Calculated properties

1. monoclinic VNb3Se10 [#6], +2% (001) biaxial strain: HSE06+D3(BJ) computed band gap 0.46 eV
2. tetragonal Ni4Y2MgSi3 [#115], +0.5% (110) biaxial strain: LDA computed band gap 0.00 eV
3. trigonal Sn2TeSe6 [#162]: M08-HX computed band gap 2.67 eV
4. La2YMn4Sn4 [Immm]: v2-sregTM (remark: not the ground state) computed band gap 0.00 eV
5. hexagonal AlW2HfC2 [#194]: r2SCAN computed band gap 0.00 eV
6. Mg2Ge2P3As [Pm], P1 order with 58% unlike pairs: SOGGA computed band gap 0.00 eV
7. SnBr2 [Pnma], +3% uniaxial strain along [001]: HSE06 computed band gap 3.11 eV; vs expt.: unstrained SnBr2 (Pnma): band gap 3.4 eV (powder, 300 K, diffuse reflectance)
8. Ni3InSn3 [Cm]: HSE06 computed band gap 0.00 eV